{"compound": "alpha-nickel sulphide", "system": "+2.4% isotropic strain within the (0001) plane", "method": "MACE-MPA-0 (machine-learned potential)", "remark": "without LO-TO splitting", "highest zone-center phonon frequency [cm⁻¹]": 257, "lab value": "unstrained NiS (R3m): highest zone-centre phonon = 370 cm⁻¹ (Raman)"}
{"compound": "tantalum(IV) telluride (TaTe2)", "system": "nanosheet", "method": "CHGNet 0.3.0 (machine-learned potential)", "remark": "without LO-TO splitting", "highest zone-center phonon frequency [cm⁻¹]": 143}
{"compound": "InGa2As3", "space_group": "Imm2", "system": "-0.5% biaxial strain in the (010) plane", "method": "PBEsol", "remark": "without LO-TO splitting", "highest zone-center phonon frequency [cm⁻¹]": 260}
{"compound": "CoRhAl", "space_group": "P3m1, trigonal", "method": "SevenNet-0 (machine-learned potential)", "remark": "without LO-TO splitting", "highest zone-center phonon frequency [cm⁻¹]": 355}
{"compound": "HgPb2TeO6", "space_group": "Fm-3m", "method": "PBE", "remark": "without LO-TO splitting", "highest zone-center phonon frequency [cm⁻¹]": 698}
{"compound": "trigonal elemental selenium", "method": "PBE+D3(BJ)", "remark": "without LO-TO splitting", "highest zone-center phonon frequency [cm⁻¹]": 203, "lab value": "highest zone-centre phonon = 237 cm⁻¹ (trigonal, A1 Raman)"}
{"compound": "cubic perovskite strontium titanium trioxide", "system": "uniaxial strain ε = -1.5% along [001]", "method": "PBEsol", "remark": "without LO-TO splitting", "highest zone-center phonon frequency [cm⁻¹]": 565, "lab value": "unstrained SrTiO3 (cubic perovskite, Pm-3m): highest zone-centre phonon = 546.1 cm⁻¹ (single crystal, 300 K, FTIR reflectivity)"}
{"compound": "Ca2ZnN2", "space_group": "I4/mmm, tetragonal", "system": "biaxially strained by +2.4% in the (001) plane, cell otherwise fixed", "method": "PBEsol", "remark": "without LO-TO splitting", "highest zone-center phonon frequency [cm⁻¹]": 675}
{"compound": "B2NP", "space_group": "P-6m2, hexagonal", "method": "rVV10", "remark": "without LO-TO splitting", "highest zone-center phonon frequency [cm⁻¹]": 1328}
{"compound": "Ge2SeTe", "space_group": "P4/mmm, tetragonal", "system": "at a pressure of 1.5 GPa", "method": "r2SCAN", "remark": "without LO-TO splitting", "highest zone-center phonon frequency [cm⁻¹]": 93}
{"compound": "CuVO2S", "space_group": "P4/mmm, tetragonal", "method": "MACE-MPA-0 (machine-learned potential)", "remark": "without LO-TO splitting", "highest zone-center phonon frequency [cm⁻¹]": 598}
{"compound": "WMo", "space_group": "Cmme, orthorhombic", "system": "at a pressure of 12 GPa", "method": "vdW-DF-cx", "remark": "without LO-TO splitting", "highest zone-center phonon frequency [cm⁻¹]": 279}
{"compound": "B2 ZrRu", "space_group": "Pm-3m, cubic", "system": "biaxially strained by +2.4% in the (001) plane, cell otherwise fixed", "method": "r2SCAN", "remark": "without LO-TO splitting", "highest zone-center phonon frequency [cm⁻¹]": 168}
{"compound": "WRu2N3", "space_group": "P-6m2, hexagonal", "method": "PET-OMat-S (machine-learned potential)", "remark": "without LO-TO splitting", "highest zone-center phonon frequency [cm⁻¹]": 651}
{"compound": "Cd3ZnS3Se", "space_group": "R3m", "system": "+2.4% biaxial strain in the (10-10) plane, other dimensions held", "method": "Stillinger-Weber (force field)", "remark": "without LO-TO splitting", "highest zone-center phonon frequency [cm⁻¹]": 396}
{"compound": "Cu2ScGaO4", "space_group": "P-3m1", "method": "PBE+U", "remark": "without LO-TO splitting", "highest zone-center phonon frequency [cm⁻¹]": 707}
{"compound": "NbH", "space_group": "I4/mmm", "system": "+1.5% biaxial strain in the (001) plane, other dimensions held", "method": "r2SCAN", "remark": "without LO-TO splitting", "highest zone-center phonon frequency [cm⁻¹]": 1707}
{"compound": "TaW3S8", "space_group": "P-6m2", "method": "GFN1-xTB (tight binding)", "remark": "without LO-TO splitting", "highest zone-center phonon frequency [cm⁻¹]": 448}
{"compound": "WZ indium monoarsenide", "system": "-1.5% isotropic strain within the (0001) plane", "method": "revPBE", "remark": "without LO-TO splitting", "highest zone-center phonon frequency [cm⁻¹]": 205, "lab value": "InAs (P63mc): highest zone-centre phonon = 217.2 cm⁻¹ (nanostructure, 78 K, Raman scattering)"}
{"compound": "wurtzite zinc monoxide", "space_group": "P6_3mc, hexagonal", "system": "uniaxial strain ε = -0.8% along [1-100]", "method": "r²SCAN+D3(BJ)-ATM", "remark": "without LO-TO splitting", "highest zone-center phonon frequency [cm⁻¹]": 553, "lab value": "ZnO (P63mc): highest zone-centre phonon = 552 cm⁻¹ (the silent B1 mode, at 10 K, by inelastic neutron scattering, on a single crystal)"}
{"compound": "γ-lithium aluminium oxide", "system": "+1.6% isotropic strain within the (001) plane", "method": "PBEsol", "remark": "without LO-TO splitting", "highest zone-center phonon frequency [cm⁻¹]": 817}
{"compound": "smithsonite (ZnCO3)", "space_group": "R-3c", "system": "-0.8% biaxial strain in the (0001) plane", "method": "PBEsol", "remark": "without LO-TO splitting", "highest zone-center phonon frequency [cm⁻¹]": 1408, "lab value": "unstrained ZnCO3 (R-3c): highest zone-centre phonon = 1408 cm⁻¹ (powder, Raman)"}
{"compound": "InGa2AlSb4", "space_group": "Pm, monoclinic", "method": "PET-OMAD-S (machine-learned potential)", "remark": "without LO-TO splitting", "highest zone-center phonon frequency [cm⁻¹]": 308}
{"compound": "cubic palladium disulfide", "method": "PET-OMAD-S (machine-learned potential)", "remark": "without LO-TO splitting", "highest zone-center phonon frequency [cm⁻¹]": 426, "lab value": "PdS2 (Pbca): highest zone-centre phonon = 482 cm⁻¹ (film, 10 nm, polarized Raman)"}